DFT results

When VFeAs2 [No. 60] is calculated with r2SCAN, the net magnetic moment μ is 0.0 μB per atom.
We ran r2SCAN on Ti7WN8 [No. 225] and found that its net magnetic moment μ is 0.0 μB per atom.
When SrMg2(PO4)2 [No. 147] is calculated with PBE0, the net magnetic moment μ is 0.0 μB per atom.
In the lab, Y2Ni7 (R-3m) shows a saturation moment per atom of 0.06244 μB (3-layer polytype, polycrystal, 5 K, magnetisation to 9 T). We ran r2SCAN on rhombohedral Y2Ni7 (remark: the magnetic order is undecided) and found that its net magnetic moment μ is 0.2 μB per atom.
We ran r2SCAN+rVV10 on KSbTeO6 [No. 188] and found that its net magnetic moment μ is 0.0 μB per atom.
When beta-Ge3N4 [P63/m] is calculated with HSE06, the net magnetic moment μ is 0.0 μB per atom.
When Zn8ZrSn15O40 [No. 8] is calculated with r2SCANh, the net magnetic moment μ is 0.0 μB per atom.
We ran r2SCAN on BaSr2I6 [No. 15] and found that its net magnetic moment μ is 0.0 μB per atom.
When Bi2In4Te9 [P21/m] is calculated with HSE06+D3, the net magnetic moment μ is 0.0 μB per atom.
When Tm3Mg2Al [No. 123] is calculated with r2SCAN (remark: 4f moments left out; the magnetic order is undecided), the net magnetic moment μ is 0.1 μB per atom.
We ran HSE06+D3 on BaPbI4 [C2/m] and found that its net magnetic moment μ is 0.0 μB per atom.
When Ni5Cu4 [No. 164] is calculated with r2SCAN (remark: the magnetic order is undecided), the net magnetic moment μ is 0.4 μB per atom.
We ran r2SCAN on Fe3GaAl2 [No. 123] and found that its net magnetic moment μ is 0.0 μB per atom.
When FeTa2S6 [No. 12] is calculated with r2SCAN+rVV10 (remark: the magnetic order is undecided), the net magnetic moment μ is 0.0 μB per atom.
We ran r2SCANh on Er3Cu3Sb4 [I-43d] (remark: 4f moments left out) and found that its net magnetic moment μ is 0.0 μB per atom.
When SmZnTl [No. 194] is calculated with r2SCAN (remark: 4f moments left out), the net magnetic moment μ is 0.0 μB per atom.
When Ca7Pb3O2 [No. 65] is calculated with r2SCAN, the net magnetic moment μ is 0.0 μB per atom.
We ran r2SCAN on Mn8Si2B3 [No. 59] (remark: the magnetic order is undecided) and found that its net magnetic moment μ is 0.0 μB per atom.
When LaCr2B6 [Immm] is calculated with r2SCAN, the net magnetic moment μ is 0.0 μB per atom.
When Ba2GdMoO6 [No. 12] is calculated with r2SCAN+U, the net magnetic moment μ is 0.0 μB per atom.
We ran r2SCAN on Mg31PtC48 [Cm] and found that its net magnetic moment μ is 0.0 μB per atom.
When Cs2TaNiTe4 [No. 15] is calculated with r2SCAN+rVV10 (remark: the magnetic order is undecided), the net magnetic moment μ is 0.1 μB per atom.
When CdI2-type SnSe2 is calculated with vdW-DF-cx, the net magnetic moment μ is 0.0 μB per atom.
When Zr3TlC2 [No. 194] is calculated with r2SCAN, the net magnetic moment μ is 0.0 μB per atom.
When Rh16W7O44(ClO4) [No. 69] is calculated with r2SCAN (remark: the magnetic order is undecided), the net magnetic moment μ is 0.0 μB per atom.
When Cs2SnS3 [No. 12] is calculated with r2SCAN+rVV10, the net magnetic moment μ is 0.0 μB per atom.
When Ho2MgTiO6 [No. 14] is calculated with HSE06 (remark: 4f moments left out), the net magnetic moment μ is 0.0 μB per atom.
We ran HSE06 on chalcopyrite CuGaSe2 [No. 122] and found that its net magnetic moment μ is 0.0 μB per atom.
When Th2Ru [No. 12] is calculated with r2SCAN, the net magnetic moment μ is 0.0 μB per atom.
When SnTa2O6 [No. 15] is calculated with HSE06, the net magnetic moment μ is 0.0 μB per atom.
When CrFeCo4Al2 [No. 166] is calculated with r2SCAN, the net magnetic moment μ is 1.0 μB per atom.
When MgHfO3 [No. 161] is calculated with r2SCAN, the net magnetic moment μ is 0.0 μB per atom.